Compound	Symmetry	Case	Theory	Remark	Result	measured
CaH2	#225	-	PBE+D3(BJ)	-	heat of formation -0.61 eV atom⁻¹	CaH2 (Pnma): formation enthalpy -189 kJ/mol (298.15 K)
Mg3Zn3SSe5	#8	superlattice with 1/1 periodicity	PET-MAD-S 1.6 (machine-learned potential)	-	Hill shear modulus 22.18 GPa; Young's modulus (Voigt–Reuss–Hill average) 58.55 GPa; highest Gamma-point phonon wavenumber of the calculated cell 333.4 cm^-1; Hill-averaged Poisson ratio 0.320; aggregate compressional wave velocity VP 4.563 km s⁻¹; speed of sound (shear waves, polycrystal) 2.348 km s⁻¹	-
GeBiSbTe4	-	atomically thin sheet, parallel bilayer, Te-on-Te stacking	rev-vdW-DF2	doubtful	WF 5.37 eV	-
SnPbCSi	#25	superlattice with 3/3 periodicity	PBEsol	-	electronic density of states near the Fermi level (within about 0.4 eV) 0.222 states/eV per atom	-
MoSe2	-	sheet, two layers, parallel, Se over Se	rev-vdW-DF2	-	interlayer binding energy of the bilayer 0.228 J/m2	-
InAl2N3	#44	-	PBEsol	-	V/N 12.1 Å³/atom	-
InScSTe2	-	atomically thin sheet	MACE-MPA-0 (machine-learned potential)	doubtful: it includes the strain energy of another functional's geometry	heat of formation -0.89 eV atom⁻¹	-
Cs2SnCdI6	#83	-	LDA	doubtful: it includes the strain energy of another functional's geometry	heat of formation -1.32 eV atom⁻¹	-
Zr2MoWGe4Si4	#25	superlattice with 1/1 periodicity	r²SCAN	-	computed electronic band gap 0.00 eV	-
HfScN2	P4/mmm	3 + 3 superlattice	LDA	-	V/N 11.0 Å³/atom	-
Ag2InGaSe4	#17	superlattice with 2/2 periodicity	r²SCAN	-	computed electronic band gap 0.61 eV	AgGa0.5In0.5Se2 (alloy, I-42d): band gap 1.4 eV (optical transmission edge)
zincblende InSb	-	-	AM05	doubtful	Hill shear modulus 21.01 GPa; Young's modulus (Voigt–Reuss–Hill average) 53.95 GPa; C11 60.82 GPa; C12 31.92 GPa; C44 27.00 GPa; Hill-averaged Poisson ratio 0.284	shear modulus 22.1 GPa (isotropic average of measured elastic constants), Young's modulus 61.9 GPa (zincblende, isotropic polycrystal average), C11 67.2 GPa (ZnS type, single crystal, adiabatic), C12 36.7 GPa (zincblende, 298 K), C44 30.2 GPa (cubic ZnS structure), Poisson's ratio 0.27 (sphalerite)
SiMoN2	#194	-	PBE	-	electronic density of states near the Fermi level (within about 0.4 eV) 0.288 states/eV per atom	-
Zn2SSe	#156	-	LDA	-	heat of formation -0.78 eV atom⁻¹	-
Co4Mn2TiSb	#123	superlattice with 1/1 periodicity	RPBE	-	computed electronic band gap 0.00 eV	-
VTe2	-	sheet	LDA	-	computed electronic band gap 0.00 eV	-